Calculated properties

SnGeS2 [Cm, no. 8]
functional: GGA-PBEsol
atomic volume: 21.5 Å3/atom

Zr5CuPb3 [P6_3/mcm, no. 193], (10-10) biaxial strain, ε = -0.5%
functional: PET-MAD-S 1.6 (machine-learned potential)
atomic volume: 21.8 Å3/atom

GeBiInTe4 [I-4m2, no. 119]
functional: GGA-PBEsol
atomic volume: 32.5 Å3/atom

SnNbMoSe6 [P3m1, no. 156], 2 GPa
functional: rev-vdW-DF2
atomic volume: 21.6 Å3/atom

PdNiSi2 [Pmn21], -3.6% biaxial strain in the (010) plane
functional: GGA-PBEsol
atomic volume: 12.9 Å3/atom

Co2NI [P3m1]
functional: GGA-PBEsol
remark: doubtful
atomic volume: 14.7 Å3/atom

wurtzite GaN [P63mc], at 8 GPa
functional: Stillinger-Weber (force field)
atomic volume: 11.1 Å3/atom
lab value: GaN (P63mc) at ambient pressure: volume 11.52 Å³/atom (diffraction)

Cu2ZrWO6 [R-3]
functional: PET-MAD-S 1.6 (machine-learned potential)
atomic volume: 11.2 Å3/atom

NaFeO2 [R-3m, no. 166], +0.8% axial strain in the [0001] direction
functional: LDA
atomic volume: 9.0 Å3/atom
lab value: unstrained NaFeO2 (Pna21): volume 13.60 Å³/atom (diffraction)

NaTl [Fd-3m, no. 227], (110) biaxial strain, ε = +2%
functional: PET-MAD-S 1.6 (machine-learned potential)
atomic volume: 27.0 Å3/atom
lab value: unstrained NaTl (Fd-3m): volume 25.97 Å³/atom (diffraction)

rock-salt PbSe
functional: LDA
atomic volume: 27.1 Å3/atom
lab value: volume 28.71 Å³/atom (diffraction)

CaCuAlSb2 [P3m1, no. 156], (0001) biaxial strain, ε = +0.75%
functional: vdW-DF-C09
atomic volume: 25.8 Å3/atom